First-principles data

When TiHf₃S₂Se₄Te₂ (Cm, monoclinic) is calculated with PET-MAD-S 1.6 (machine-learned potential) (remark: doubtful: it includes the strain energy of another functional's geometry), the formation energy is -1.41 eV per atom.

When Ni₅ZrSc₄ (P4/mmm, tetragonal) is calculated with r2SCAN meta-GGA, the formation energy is -0.45 eV per atom.

We ran optB88-vdW on Rh₅Ti₄Mg (P4/mmm, tetragonal) (remark: doubtful: it includes the strain energy of another functional's geometry) and found that its formation energy is -0.79 eV per atom.

When H₆SeSBr₂ (R3m, rhombohedral) is calculated with PBEsol+D3 (remark: doubtful: it relaxed to a cell whose proportions differ from the given one's by over 8%), the formation energy is -0.47 eV per atom.

We ran SCAN+rVV10 on In₃Al₂LiS₄Se₄ (P-4, tetragonal) (remark: doubtful: it includes the strain energy of another functional's geometry) and found that its formation energy is -0.95 eV per atom.

We ran r2SCAN meta-GGA on Ca₄Sr₄SiGe₃ (I4mm, tetragonal) and found that its formation energy is -0.63 eV per atom.

We ran PET-OMAD-S (machine-learned potential) on SnGeCSi5 (P222) and found that its formation energy is 0.25 eV per atom.

When an ultrathin sheet of ordered Sb₂S₀.₅Te₂.₅ (Cm, monoclinic) (thickness 1 layer) is calculated with DFT (PBEsol) (remark: doubtful: it includes the strain energy of another functional's geometry), the formation energy is -0.10 eV per atom.

When MoVPtSe₆ (Cm, monoclinic) is calculated with r2SCAN+rVV10+SOC, the formation energy is -0.59 eV per atom.

We ran vdW-DF2 on AlMgSrSi₃ (P3m1, trigonal) and found that its formation energy is -0.03 eV per atom.

We ran r2SCAN meta-GGA on SnCd₂Cu₄SiS₂Se₆ (Cm, monoclinic) and found that its formation energy is -0.48 eV per atom.

In experiments on CuPd (Pm-3m), the formation enthalpy is -25.3 kJ/mol, or -0.131 eV/atom. We ran r2SCAN+SOC on CuPd (R-3m, rhombohedral) (remark: doubtful: it includes the strain energy of another functional's geometry) and found that its formation energy is -0.09 eV per atom.

We ran PET-OMat-S+D3(BJ) (machine-learned potential) on an ultrathin sheet of ZrHf₄S₄Se₆ (Cm, monoclinic) (thickness 1 layer) and found that its formation energy is -1.38 eV per atom.

When BiFeSc₄ (C2/c, monoclinic) is calculated with r2SCAN meta-GGA, the formation energy is -0.31 eV per atom.

We ran r2SCAN meta-GGA on V₃ZrN₄ (Pm-3m, cubic) and found that its formation energy is -1.26 eV per atom.

When PbCs₂Ge₂Te₄ (C2/m, monoclinic) is calculated with SevenNet-l3i5 (machine-learned potential), the formation energy is -0.54 eV per atom.

We ran SevenNet-l3i5 (machine-learned potential) on Ga₂ZnY₃ (P4/mmm, tetragonal) and found that its formation energy is -0.54 eV per atom.

When GaCa₂Si (Amm2, orthorhombic) is calculated with r2SCAN meta-GGA, the formation energy is -0.60 eV per atom.

When Y3Fe2B2N3 (I4/mmm) is calculated with DFT-LDA (remark: doubtful: it includes the strain energy of another functional's geometry), the formation energy is -1.59 eV per atom.

When AlRu₄TiHf₂ (Pmmm, orthorhombic) is calculated with OFR2, the formation energy is -0.78 eV per atom.

When KAgF3 (Pnma) is calculated with r2SCAN+SOC (remark: doubtful: it includes the strain energy of another functional's geometry), the formation energy is -2.05 eV per atom.

We ran r2SCAN meta-GGA on Cs₂BrClF₁₂ (R-3, rhombohedral) and found that its formation energy is -1.47 eV per atom.

We ran vdW-DF-cx on CuPdSr₂As₄ (Amm2, orthorhombic) (remark: doubtful: it includes the strain energy of another functional's geometry) and found that its formation energy is -0.76 eV per atom.

We ran OFR2 on Zn₃BeSe₂S₂ (Cmm2, orthorhombic) and found that its formation energy is -0.85 eV per atom.

When Sc₂SiS (R-3m, rhombohedral) is calculated with r2SCAN meta-GGA, the formation energy is -1.45 eV per atom.

We ran MACE-MPA-0 (machine-learned potential) on In₂Ti₆O (P-3m1, trigonal) and found that its formation energy is -0.77 eV per atom.

When NbNi4 (Imma) is calculated with DFT (PBEsol), the formation energy is -0.22 eV per atom.

We ran r2SCAN meta-GGA on MgCd3STe3 (R3m) and found that its formation energy is -0.72 eV per atom.

When Pt₄S₂Se₃Te₃ (Cm, monoclinic) is calculated with r2SCAN meta-GGA (remark: doubtful: it includes the strain energy of another functional's geometry), the formation energy is -0.40 eV per atom.

We ran DFT (PBEsol) on PdNi2Si2 (P4/mbm) and found that its formation energy is -0.61 eV per atom.

We ran DFT (PBEsol) on Cs2Zn2STe2 (C2/m) and found that its formation energy is -0.83 eV per atom.

When CoCrTi₂ (Fm-3m, cubic) is calculated with r2SCAN meta-GGA (remark: doubtful), the formation energy is -0.12 eV per atom.